1. MgRuAs (P-62m): r²SCAN mean imaginary part of the interband dielectric function from 800 to 2500 nm 25
2. Ba1 In3 Mg9 (C2/m, No. 12): r²SCAN Bader partial charge averaged over Ba sites 1.03 e, Bader partial charge averaged over Mg sites 0.91 e, Bader partial charge averaged over In sites -2.82 e
3. Co1 Hf6 Pt2 (Amm2, No. 38): r²SCAN volume-normalized absorption cross section of a small nanosphere in water (400–700 nm) 15 μm²/μm³, volume-normalized absorption cross section of a small nanosphere in water (700–1350 nm) 5.0 μm²/μm³
4. Al1 In1 Sr2 Te5 (Cmc2_1, No. 36): r²SCAN+rVV10 Vzz at the In nucleus 2.82 ×10²¹ V/m², ηQ(In) 0.33, unsigned quadrupole coupling constant (QCC) of In 52.7 MHz, highest ν_NQR(In) 8.70 MHz, Vzz at the Al nucleus -0.69 ×10²¹ V/m², ηQ(Al) 0.88
5. Hg2 Sr1 (P6/mmm, No. 191): r²SCAN calculated band-gap energy 0.00 eV
6. Ba1 Bi1 F1 Zn1 (P4/nmm, No. 129): r²SCAN+rVV10 average Bader volume of Ba 25.6 Å3, average Bader volume of Zn 18.1 Å3, average Bader volume of Bi 39.5 Å3, average Bader volume of F 15.0 Å3
7. F6 H1 Pu1 Tl1 (P1, No. 1): r²SCAN saturation magnetization 0.31 T
8. Fe1 Ga2 Ta6 (P-62m, No. 189): r²SCAN Fe local moment 0.64 Bohr magnetons
9. YPdSn (P-62m): r²SCAN average volume per atom 22.0 Å^3/atom
10. Au2 Cd3 Cs2 (C2/m, No. 12): r²SCAN Bader partial charge averaged over Cs sites 0.68 e, Bader partial charge averaged over Au sites -0.81 e, Bader partial charge averaged over Cd sites 0.09 e
11. Au2 Ba1 La1 (Pmn2_1, No. 31): r²SCAN plasma frequency ωp 2.82 eV, root-mean-square Fermi velocity 3.29 ×10⁵ m/s, resistivity–mean free path product (ρλ) 22.8 ×10⁻¹⁶ Ω m², ħω_p,min 2.53 eV, highest plasma frequency ωp in any direction 3.11 eV, figure of merit ρλ along the optimal transport axis 19.7 ×10⁻¹⁶ Ω m²
12. trirutile magnesium ditantalate: r²SCAN shear modulus G 102 GPa, E-modulus 259 GPa, lateral contraction ratio ν 0.28, mass density 7.81 g/cm³, B 193 GPa, universal elastic anisotropy (AU) 1.2; vs experiment: bulk modulus = 205.8 GPa (powder, high-pressure synchrotron X-ray diffraction)